{"compound": "Bi4Te2Se", "space_group": "R-3m", "system": "-0.8% uniaxial strain along [1-100]", "method": "GFN1-xTB (tight binding)", "energy relative to the unstrained cell [meV/atom]": 0.162, "uniaxial stress, positive in tension [GPa]": -0.250}
{"compound": "Nb2YbO6", "space_group": "#123", "method": "LAK", "remark": "doubtful: it includes the strain energy of another functional's geometry", "formation energy [eV per atom]": -3.08}
{"compound": "Ti2Mo2SeTe7", "space_group": "P3m1", "system": "-0.8% biaxial strain in the (0001) plane", "method": "optB86b-vdW", "density of states within about 0.4 eV of the Fermi level [states/eV per atom]": 0.503}
{"compound": "normal spinel Mg2SnO4", "space_group": "Fd-3m", "system": "at 10 GPa", "method": "HSE03", "calculated smallest direct gap [eV]": 3.738}
{"compound": "PbGeSi14", "space_group": "#111", "method": "DFT-PBEsol", "lattice constant a [Å]": 5.527, "lattice constant c [Å]": 11.06, "density [g/cm³]": 3.307, "mean distance to the nearest neighbour [Å]": 2.378, "shortest distance from Ge to its first shell of neighbours [Å]": 2.384, "longest distance from Ge to its first shell of neighbours [Å]": 2.384}
{"compound": "Fe2Sr3O5", "space_group": "#71", "method": "HSEsol", "largest spin moment on one atom [μB]": 3.351, "lab value": "ordered moment 2.76 μB (for Fe, at 1.4 K, by neutron diffraction, on a powder)"}
{"compound": "PbSe (lead selenide)", "space_group": "#63", "method": "r2SCAN+rVV10", "volume [Å³ per atom]": 28.4, "lab value": "PbSe (Fm-3m): volume 28.45 Å³/atom (120 K, diffraction)"}
{"compound": "MgSiO3 (magnesium metasilicate)", "space_group": "#12", "system": "(100)-plane biaxial strain: +3%", "method": "DFT-PBEsol", "calculated smallest direct gap [eV]": 4.641, "lab value": "unstrained MgSiO3 (enstatite, Pbca): band gap 8.8 eV (300 K, normal-incidence specular reflectance)"}